Simulation summary

Within PET-MAD-S 1.6 (machine-learned potential), the rhombohedral NbVC₂ (101̄0) surface (R3̄m) (5.3 Å thick film) is found to have a specific surface energy of 3.45 J m⁻².
Within MACE-MPA-0 (machine-learned potential), O substituting for N (site 1 of 6) in HfZrN2 (Pm) (1 in 12) is found to have a ΔE_sub of -1.24 eV.
PuNi3-type Fe₃Th was studied in r²SCAN, where its formation enthalpy equals 0.05 eV/atom.
Within PBE, a free-standing 2D crystal of MnPSeS₂ (remark: not the ground state) is found to have a total magnetic moment per atom of 0.92 μ_B/atom.
tetragonal SnO₂ (P4₂/nmc) was studied in rigid-ion Morse (force field), where its atomic volume equals 11.8 Å^3/atom. As measured, SnO2 (P42/mnm) has a volume of 11.97 Å³/atom (diffraction).
Within PBE, the (11-20) surface of Au3AgIn (P3m1) (6.9 Å film) is found to have a vacuum work function of 4.57 eV.
A neutral Li vacancy in trigonal HfLi₂F₆ (P3̄1m) (supercell of 27 atoms) was studied in PBE, where its average outward movement of the atoms coordinating the defect site equals 0.119 angstrom and its maximum host-atom displacement equals 0.140 angstrom.
Within HSEsol, the trigonal ordered AlP₀.₅Sb₀.₅ (112̄0) surface (P3m1) (4.1 Å thick film) is found to have a VBM depth below vacuum of 5.99 eV.
Within HSE06@PBE, the hexagonal GaInO₃ (101̄0) surface (P6₃/mmc) (5.7 Å thick film) is found to have a VBM depth below vacuum of 7.58 eV.
tetragonal ZrMg₄GeO₈ (I4̄) was studied in MACE-MPA-0+D3(BJ) (machine-learned potential), where its incompressibility equals 89 GPa.
Within HSEsol, a Ti-on-Sb substitution in trigonal SbAlSe₃ (P3m1) (25% Ti doping) (remark: doubtful) is found to have a calculated largest gap near E_F of 1.240 eV, a total spin moment per cell of 1 μB and a max. atomic spin moment m_s of 0.871 μB.
A Cd-on-Al substitution in orthorhombic ordered Ga₀.₅Al₀.₅N (C222) (-1.5% biaxial strain in the (110) plane (cubic {100}), 1 in 8 substituted) was studied in PW91 (remark: doubtful: the moment doesn't fit the electron count, so bands are partly filled on this k-mesh), where its total spin moment per cell equals 0.616 μB and its max. atomic spin moment m_s equals 0.084 μB.
Within LDA, the C54 TiSi₂ (001) surface (8.5 Å thick film) is found to have a density of electronic states g(E) within roughly 0.2 eV on either side of the Fermi level of 0.743 states/eV per atom.
monoclinic GaInAl₂N₄ (Pm) was studied in r²SCAN (remark: doubtful: it includes the strain energy of another functional's geometry), where its mixing energy relative to In₃GaN₄ and Al₃GaN₄ in the Pm structure equals 37.13 meV per atom.
the orthorhombic Co₂P (001) surface (6.5 Å thick film) was studied in PBE (remark: doubtful: it includes the strain energy of another functional's geometry), where its specific surface energy equals 1.91 J m⁻².
A Se-on-N substitution (6-fold site) in orthorhombic TaLaN₂O (Fmmm) (1 out of 12) was studied in PBE (remark: doubtful: it includes the strain energy of another functional's geometry), where its ΔE_sub equals 2.57 eV.
the ferroelectric orthorhombic HfO₂ (100) surface (7.9 Å thick film) was studied in PBE, where its electron affinity equals 2.95 eV. Measurements on HfO2 (phase not stated) find an electron affinity of 2.7 eV.
Within MS2, a free-standing 2D crystal of rhombohedral GeBiSbTe₄ (R3m) (1L nanosheet) (remark: doubtful: it includes the strain energy of another functional's geometry) is found to have a formation enthalpy of -0.12 eV/atom.
Within PBEsol, tetragonal GeSi₂N₄ (I4̄2d) is found to have a calculated band gap E_g of 3.26 eV.
Within PBE, the monoclinic Ti₂SiTe₆ (010) surface (C2/m) (5.4 Å thick film) is found to have a vacuum work function of 4.83 eV.
A neutral Hg vacancy in tetragonal HgCd₂S₃ (I4̄m2) (30-atom supercell at +1% (001) epitaxial strain) was studied in PBEsol (remark: doubtful), where its total spin moment per cell equals 0.405 μB and its max. atomic spin moment m_s equals 0.029 μB.
A neutral As vacancy in wurtzite AlAs (P6₃mc) (supercell of 36 atoms) was studied in LDA, where its average outward movement of the atoms coordinating the defect site equals -0.271 angstrom and its maximum host-atom displacement equals 0.502 angstrom.
Within PBE, a P-on-Mo substitution in tetragonal MoSiC₂ (P4̄m2) (1 out of 8) is found to have a ΔE_sub of -0.72 eV.
monoclinic Ga₂In₂Se₃Te (Pm) was studied in PBE+D3(BJ), where its atomic volume equals 28.1 Å^3/atom.